First-principles data

InSc3Ag2 [P4/mmm, no. 123] by PET-MAD-S 1.6 (machine-learned potential) => polycrystalline shear modulus in the Voigt-Reuss-Hill approximation 32.56 GPa, E_Hill 84.74 GPa, elastic modulus C11 95.06 GPa, elastic modulus C12 55.41 GPa, elastic modulus C13 61.28 GPa, elastic modulus C33 93.18 GPa
TaNb2V2 [Cm, no. 8] by BEEF-vdW => volume per atom 16 Å³/atom
Ti6Mo3WAl2 [I4mm, no. 107] by DFT-PBEsol => volume per atom 16 Å³/atom
Fr2TlGaCl6 [Fm-3m, no. 225] by DFT (r2SCAN) => calculated smallest valence-to-conduction band gap at the same k-point 3.562 eV
I8Br3Cl [P1] by rVV10 => mass density 4.591 g/cm3, ⟨dNN⟩ 2.778 Å, a 5.303 Å, lattice parameter b 6.927 Å, length of lattice vector c 12.99 Å, avg. distance from Br to its 2 NNs 2.786 Å
PbGe7 [R3, no. 146] by DFT (r2SCAN) => calculated bandgap energy 0.0 eV
Nb3V2Cr [Cmmm, no. 65] by hybrid DFT (HSE06) (remark: doubtful: the cell and its end members may not have kept one structure) => alloy formation enthalpy from the Cmmm parent compounds V5Cr and Nb5Cr 24.58 meV atom⁻¹
Rb2PdF6 [P-3m1, no. 164] by hybrid DFT (HSE06) (remark: doubtful) => reciprocal of the direction-averaged inverse hole effective mass 5.946 m_e
BaSrScSbO6 [F-43m, no. 216] by MACE-MPA-0 (machine-learned potential) => volume per atom 14 Å³/atom
Na2LuScSeS3 [Pm] by hybrid DFT (HSE06) => calculated smallest valence-to-conduction band gap at the same k-point 2.711 eV
In2Se [P-3m1, no. 164], lattice parameters set to In2Te values by hybrid DFT (HSE06) => calculated bandgap energy 0.0 eV
CuPd3Ni4 [R-3m] by EAM (force field) => volume per atom 13 Å³/atom
SiGeO4 [Pnc2, no. 30] by hybrid DFT (HSE06) => volume per atom 8 Å³/atom
SnSi3Ge4 [P3m1, no. 156] by PET-OMat-S (machine-learned potential) (remark: metallic, and in good metals electrons carry most of the heat; the lattice part leaves out scattering by electrons, so may be too high) => direction-averaged lattice contribution to the thermal conductivity at room temperature 21.07 W m⁻¹ K⁻¹, phonon thermal conductivity κph in the plane normal to c at room temperature 25.81 W m⁻¹ K⁻¹, lattice contribution to the c-axis thermal conductivity at room temperature 11.59 W m⁻¹ K⁻¹, isotopically pure lattice thermal conductivity κ_pure at room temperature, averaged over x, y and z 23.48 W m⁻¹ K⁻¹
SnGeSi4 [P3m1, no. 156], at 2 GPa by TASK => calculated smallest valence-to-conduction band gap at the same k-point 1.007 eV
tetragonal perovskite KNbO3, -1% axial strain in the [001] direction by SevenNet-l3i5 (machine-learned potential) => strain energy 0.372 meV atom⁻¹, uniaxial stress σ (positive in tension) -0.906 GPa
La7In [Fm-3m, no. 225] by hybrid DFT (HSE06) (remark: doubtful: it includes the strain energy of another functional's geometry) => formation enthalpy -0.1 eV per atom
SrF2 [P-62m] by hybrid DFT (HSE06) => calculated smallest valence-to-conduction band gap at the same k-point 9.040 eV
ZnTlAlSe3Te [P1, no. 1] by DFT (r2SCAN) => reciprocal of the direction-averaged inverse hole effective mass 0.238 m_e
CsRb4Cl5 [Immm, no. 71] by r2SCAN+D4 => static dielectric constant ε0 5
orthorhombic SiS2 by r2SCAN+D4 => volume per atom 24 Å³/atom [observed: volume = 24.65 Å³/atom (diffraction)]
In7P2As2Sb3 [I-4m2, no. 119] by PET-MAD-S 1.6 (machine-learned potential) => volume per atom 30 Å³/atom
SrCaLaTaO6 [Cm, no. 8] by OFR2 => reciprocal of the direction-averaged inverse hole effective mass 3.791 m_e
KNaCu2Te2 [P-3m1] by HLE17 => electron band mass 0.17 m_e
AuPO4 [I-4, no. 82] by DFT-PBEsol => min. optical phonon freq. at Γ (imag. as negative) 180.6 cm-1
YAgSe2 [P212121, no. 19] by DFT-PBEsol (remark: without LO-TO splitting) => highest Γ-point phonon frequency 225 cm-1
Na4AuBr3 [Cmmm, no. 65] by GAM => K0 17 GPa
Sr4PtAu [P4/mmm, no. 123] by PET-OMat-S (machine-learned potential) (remark: without LO-TO splitting) => highest Γ-point phonon frequency 136 cm-1
Hf5Mo [Cmmm, no. 65] by DFT (r2SCAN) => a 4.918 Å, lattice parameter b 15.28 Å, length of lattice vector c 3.368 Å, mass density 12.97 g/cm3, ⟨dNN⟩ 2.870 Å, avg. distance from Hf to its 12 NNs 3.152 Å
Ag2HfSe3 [Imm2, no. 44] by hybrid DFT (HSE06) => calculated bandgap energy 2.4 eV
MgRhZnGa [F-43m] by PET-OMAD-S (machine-learned potential) => volume per atom 14 Å³/atom
ZnHg5Te6 [I222, no. 23] by PET-OMat-S (machine-learned potential) (remark: doubtful: the cell and its end members may not have kept one structure) => alloy formation enthalpy from the P6422 parent compounds ZnTe and HgTe 1.895 meV atom⁻¹